When titanium dioxide-II (-0.8% [001] uniaxial strain) is calculated with Buckingham (force field), the volume is 10.0 Å³/atom. Measurements on unstrained TiO2 (P42/mnm) find a volume of 10.41 Å³/atom (diffraction).

We ran DFT-PBEsol on Al2B2N3P in P3m1 and found that its volume is 9.8 Å³/atom.